[PBE] Ti-Cu compound TiCu in #187: volume = 14.6 Å³ per atom [observed: TiCu (P4/mmm): volume 14.08 Å³/atom (diffraction)]